Simulation summary

When Ga$_2$Te$_5$ [I4/m] (sheared by +3.6% between the [001] and [110] axes) is calculated with DFT (r2SCAN), the average nearest-neighbor distance is 2.702 Å, the shortest Ga–X distance (X in the first shell) is 2.644 Å and the longest center-to-vertex distance in the Ga coordination polyhedron is 2.657 Å.
When ordered Mg$_{0.5}$Hg$_{0.5}$O [Pmmn] is calculated with DFT-PBEsol (remark: without LO-TO splitting), the highest-frequency Γ mode without LO–TO splitting is 591 1/cm.
We ran hybrid DFT (HSE06) on ZnBaO$_2$ [P3$_1$21] (uniaxial [1$\bar{1}$00] strain of -3%) and found that its volume per atom is 16.7 Å^3/atom. As measured, unstrained ZnBaO2 (P3121) has a volume of 17.00 Å³/atom (diffraction).
When BiCa [P6$_3$/mmc] ((0001)-plane biaxial strain: +1.6%) is calculated with r2SCAN+SOC (remark: doubtful), the E$_{strain}$ is 4.383 meV per atom.